At the DFT (r2SCAN) level, Zr3BiN (Cmcm) shows a ΔHf of -1.01 eV atom⁻¹.
At the DFT (r2SCAN) level, a neutral Mn vacancy in Heusler Ru2MnSi (Fm-3m) shows a total magnetic moment change ΔM upon vacancy formation of 3.77 μB.
According to r²SCAN+rVV10, Cu₅Ni₄ (P3̄m1, No. 164) has an atomic volume of 10.9 Å³ per atom.
At the DFT (r2SCAN) level, Ag24CuSb7O32 (P1) shows a ΔHf of -0.70 eV atom⁻¹.
At the hybrid DFT (HSE06) level, monoclinic praseodymium titanate shows an atomic volume of 12.5 Å³ per atom.
At the a hydrogen-like model (on r²SCAN's band mass) level, interstitial Cu in Ag3SbS4 (Pmn21) (remark: a hydrogen-like estimate) shows a defect donor level below the conduction band edge of 0.02 eV and an ionization energy of the deepest defect level, measured from the nearer band edge of 0.02 eV.
According to r²SCAN+rVV10, wolframite-type zinc tungstate has a K0 of 169 GPa. In experiments on it, the bulk modulus is 153 GPa (ultrasonic velocities).
At the DFT (r2SCAN) level, ordered ZrSn₀.₁₂₅Si₀.₈₇₅O₄ (I4̄, No. 82) shows a K0 of 239 GPa.
According to DFT (r2SCAN), Rb₂NaZn₂H₅C₄O₁₄ (P2₁/c, No. 14) has a K0 of 43 GPa.
According to a search for surface states (r²SCAN+rVV10), HgZn4S5 (R3m) has a theoretical extent of unoccupied surface states into the band gap of 0.00 eV, a theoretical in-gap extent of occupied surface states above the bulk VBM of 0.00 eV and a theoretical energy range of the band gap covered by surface states of 0.00 eV.
According to r²SCAN+rVV10, the (311̄) facet of Zr₄HfO (C2/c, No. 15) has an E_surf of 2.24 J m⁻².
At the the study of adsorption in the RPA (on RPBE's orbitals and structures) level, the (010) facet of Pd₅B (P2₁/c, No. 14) shows a RPA energy of atop CO relative to its most stable non-atop site of 0.20 eV.
At the r²SCAN, harmonic level, In2Ru2O7 (Fd-3m) shows a r2SCAN wavenumber of the lowest Γ-point optical phonon (negative when imaginary) of 76 1/cm, a highest q = 0 phonon frequency from the analytic part of the r2SCAN dynamical matrix of 748 1/cm, a r2SCAN minimum phonon frequency ω_min over cell-doubling modes (< 0 if imaginary) of -39 1/cm, a max. imag. phonon freq. (r2SCAN, listed as negative, 0 if none) of -39 1/cm and an ω_max (r2SCAN) of 759 1/cm.
At the an optimally tuned hybrid with spin-orbit coupling level, InAgTeS (I2₁2₁2₁, No. 24) shows a theoretical E_gap of 1.34 eV.
At the DFT (r2SCAN) level, the (110) facet of FeMn₃ (Pmmm, No. 47) shows an E_surf of 1.77 J m⁻².
According to DD-RSH-CAM, C40 chromium disilicide (P6₂22, No. 180) has a theoretical E_gap of 1.34 eV. In experiments on it, the band gap is 0.3 eV (approximate).
According to r²SCAN+rVV10, In₃₁AgTe₁₆Se₃₂ (Cm, No. 8) has an atomic volume of 33.5 Å³ per atom.
According to DFT (r2SCAN), Al₂CdGeN₄ (Pmn2₁, No. 31) has a ΔHf of -0.84 eV atom⁻¹.
According to r²SCAN+U, Ti₇InSi₈O₂₈ (C2, No. 5) has a ΔHf of -3.07 eV atom⁻¹.
According to r²SCAN, against HSE06's band edges, Al on Ti's site in Sr2Ti3O8 (C2/m) has a defect donor level below the conduction band edge of 3.32 eV, an ionization energy of the deepest defect level, measured from the nearer band edge of 1.17 eV and a dopant acceptor level above the VBM of 1.17 eV.
At the DFT (r2SCAN) level, vanadia (V₂O₅) (Pnma, No. 62) shows a mass per unit volume of 3.36 g/cm3 and an atomization energy per atom of 5.80 eV atom⁻¹. In the lab, V2O5 (Pmmn) shows a cohesive energy of 5.68 eV per atom (atomization enthalpy at 298 K, from measured heats, thermochemical cycle). In the lab, V2O5 (rhombic, Pmmn) shows a density of 3.357 g/cm³ (291 K).
At the DFT (r2SCAN) level, VTa₃₂Ca₇O₈₈ (P312, No. 149) shows an atomic volume of 12.8 Å³ per atom.
At the the study of adsorption in HSE06 (starting from r²SCAN's structures) level, the (001) facet of Hf₄BN₂ (C2/m, No. 12) shows a hybrid-DFT (HSE06) adsorption energy for *H of -1.484 eV.
At the DFT (r2SCAN) level, the (001) facet of GdNa₃I₆ (C2, No. 5) shows an E_surf of 0.11 J m⁻².